trigonal ordered Ga0.5Al0.5As (P3m1, no. 156) by HSE → calculated minimum vertical band gap 1.392 eV
monoclinic ordered GaP0.75As0.25 (Cm, no. 8), -1.5% uniaxial strain along [010] by HSE06@PBE → calculated minimum vertical band gap 1.937 eV
cotunnite (lead chloride) by HSE06@PBE (remark: doubtful: the k-points may have missed a band edge, or a crossing of bands) → calculated minimum vertical band gap 5.003 eV [expt.: band gap = 4.86 eV (orthorhombic, 5 K, from n=1 and n=2 excitons, assumed hydrogenic, exciton series)]
tungsten disulfide, freestanding sheet, +1% biaxial strain in its plane by HSE → calculated minimum vertical band gap 2.118 eV
NaPdPSe4 (I4/mcm), -0.5% biaxial strain in the (100) plane by GGA-PBEsol → calculated minimum vertical band gap 1.153 eV
orthorhombic Y3In5N8 (Cmm2, no. 35), +1.2% biaxial strain in the (001) plane by HSE06@PBE → calculated minimum vertical band gap 1.904 eV
tetragonal Ge2SiN4 (I-42d, no. 122), -3.6% biaxial strain in the (001) plane by PBE+D3(BJ) → calculated minimum vertical band gap 2.974 eV
monoclinic Sn2HfGeP4 (Cm, no. 8) by HSE06@PBE → calculated minimum vertical band gap 1.242 eV
rhombohedral ordered Si0.5Ge0.5 (R-3m, no. 166), +2% uniaxial strain along [11-20], other dimensions held by GFN1-xTB (tight binding) (remark: doubtful: the gap is so narrow that the bands may be crossed or inverted) → calculated minimum vertical band gap 0.887 eV
pyrite-type magnesium peroxide by LAK → calculated minimum vertical band gap 4.886 eV [expt.: MgO2 (Pa-3): optical gap = 4.41 eV (nanostructure, UV-Vis absorption)]
In2GaAl3N6 (Cm) by HSE06@PBE → calculated minimum vertical band gap 2.868 eV
Al6Te3SeS2, freestanding sheet by HSE06@PBE → calculated minimum vertical band gap 2.405 eV
cubic Sr2SnTiO6 (Fm-3m, no. 225), at 5 GPa by GGA-PBE → calculated minimum vertical band gap 3.212 eV
rhombohedral gallium oxide (R-3, no. 148) by PBE0@PBE → calculated minimum vertical band gap 5.361 eV [expt.: Ga2O3 (β, C2/m): smallest direct gap = 4.9 eV (ARPES)]
Cs3Ca2Cl7 (I4/mmm) by GGA-PBEsol → calculated minimum vertical band gap 5.346 eV
monoclinic CdPbO2 (P21/m, no. 11) by HSE06@PBE → calculated minimum vertical band gap 1.676 eV